First-principles data

As measured, unstrained CuSbS2 (orthorhombic chalcostibite, Pnma) has a smallest direct gap of 1.41 eV (powder, UV-VIS-NIR diffuse reflectance).
Q: What does HSE06 hybrid DFT give for chalcostibite CuSbS₂ (-1.6% biaxial strain in the (001) plane)?
A: The computed lowest direct band-gap energy E_dir is 1.857 eV, the strain energy is 3.394 meV per atom and the mean in-plane normal stress in the tension-positive convention is -1.691 GPa.

Q: What does PET-OMat-S (machine-learned potential) give for RbMgBiBr₆ (P312) (on the lattice of CsMgBiBr6) (remark: without LO-TO splitting)?
A: The highest phonon wavenumber at q = 0 (without LO–TO splitting) is 219 1/cm.

Task: estimate the PET-OMat-S (machine-learned potential) result for Mo₂IrSi₃ (P4/mmm) (+1% biaxial strain in the (110) plane) (remark: without LO-TO splitting).
Answer: highest phonon wavenumber at q = 0 (without LO–TO splitting) 330 1/cm

Task: estimate the SOGGA result for CoPdAs (F-43m) (on the lattice of RuPdAs).
Answer: near-Fermi-level density of states (DOS, window half-width ≈ 0.2 eV) 0.883 states/eV per atom, average Fermi velocity 2.928 10⁵ m/s and max. atomic spin moment ms 0.000 μ_B

Q: What does HSE06 hybrid DFT give for cubic perovskite BaMoO₃ (+2.4% biaxial strain in the (001) plane)?
A: The computed band gap is 0.00 eV.

Task: estimate the DFT (PBEsol) result for VMoSi₂C₄ (P3m1).
Answer: volume per atom 11.0 Å^3/atom

Task: estimate the DFT (PBEsol) result for KNa₂Au₃SbP (R3m) (-0.8% biaxial strain in the (0001) plane) (remark: without LO-TO splitting).
Answer: highest phonon wavenumber at q = 0 (without LO–TO splitting) 328 1/cm

Q: What does r²SCAN+rVV10 give for Cu₃ZnAl₂ (P4/mmm)?
A: The heat of formation is -0.18 eV/atom.

Q: What does rSCAN give for MoRuCoSi₃ (Pmm2)?
A: The near-Fermi-level density of states (DOS, window half-width ≈ 0.4 eV) is 0.432 states/eV per atom.

Q: What does DFT-LDA give for MnRh (Pm-3m)?
A: The magnetic moment is 1.98 Bohr magnetons per atom.

Experiment gives unstrained YPtSb (F-43m) a hole mobility of 300 cm²/(V s) (350 K, Hall mobility, Hall effect).
Q: What does PBEsol on HSE06 bands with spin–orbit coupling give for half-Heusler YPtSb (-1.5% uniaxial strain along [111])?
A: The electron mobility averaged over all directions at 300 K is 507.6 cm² V⁻¹ s⁻¹, the electron mobility μe in the loading direction at T = 300 K is 431.5 cm² V⁻¹ s⁻¹, the average electron mobility perpendicular to the stress at 300 K is 545.6 cm² V⁻¹ s⁻¹, the isotropically averaged hole mobility (T = 300 K) is 3051 cm² V⁻¹ s⁻¹, the hole mobility parallel to the applied stress at 300 K is 4907 cm² V⁻¹ s⁻¹ and the average hole mobility perpendicular to the stress at 300 K is 2122 cm² V⁻¹ s⁻¹.

Q: What does r2SCAN meta-GGA give for GeSSe (I2₁2₁2₁)?
A: The volume per atom is 26.2 Å^3/atom.

Q: What does r²SCAN+D3(BJ)-ATM give for AlSiO₃ (P-31m)?
A: The heat of formation is -2.79 eV/atom.

Task: estimate the DFT-LDA result for BeCdHgS3 (P3m1).
Answer: computed lowest direct band-gap energy E_dir 0.807 eV

Q: What does DFT (PBEsol) give for In₂Ga₅N₆Sb (R3m) (remark: without LO-TO splitting)?
A: The highest phonon wavenumber at q = 0 (without LO–TO splitting) is 720 1/cm.

Q: What does r2SCAN meta-GGA give for Pb₂SiGe₃ (P3m1)?
A: The mass per unit volume is 6.496 g cm⁻³, the mean distance to the closest neighbouring atom is 2.589 Å, the unit-cell edge length a is 4.280 Å, the unit-cell parameter c is 10.64 Å and the average Pb-site bond length (4 nearest neighbors) is 2.685 Å.

Q: What does DFT (PBEsol) give for VRu (Cmmm)?
A: The near-Fermi-level density of states (DOS, window half-width ≈ 0.2 eV) is 1.514 states/eV per atom and the average Fermi velocity is 2.742 10⁵ m/s.

Task: estimate the r²SCAN+rVV10 result for PbSe (R-3m).
Answer: lowest zone-center optical phonon frequency (negative if imaginary) 31.36 1/cm

Task: estimate the r2SCAN meta-GGA result for MgGa₂SiN₄ (Pmm2).
Answer: volume per atom 11.1 Å^3/atom

Q: What does WC give for CaCuGe (P-6m2) (remark: doubtful)?
A: The near-Fermi-level density of states (DOS, window half-width ≈ 0.2 eV) is 0.391 states/eV per atom and the average Fermi velocity is 6.036 10⁵ m/s.

Q: What does PET-OMat-S (machine-learned potential) give for BeZnGe₂As₄ (I-4)?
A: The lowest zone-center optical phonon frequency (negative if imaginary) is 85.59 1/cm, the directionally averaged lattice thermal conductivity κL at 300 K is 21.61 W/m-K, the κ_lat ⊥ c at 300 K is 22.49 W/m-K, the lattice thermal conductivity in the c direction at 300 K is 19.83 W/m-K and the average κL at 300 K (isotopically pure) is 22.46 W/m-K.

Q: What does r²SCAN-L give for Al4CoNi (P2/m)?
A: The near-Fermi-level density of states (DOS, window half-width ≈ 0.4 eV) is 0.285 states/eV per atom.

Q: What does DFT (PBEsol) give for MAX-phase Hf₂SnN (remark: without LO-TO splitting)?
A: The highest phonon wavenumber at q = 0 (without LO–TO splitting) is 533 1/cm.

Task: estimate the DFT (PBEsol) result for LaBiGa₂O₆ (Imm2).
Answer: Debye temperature ΘD from the average sound velocity 430.8 K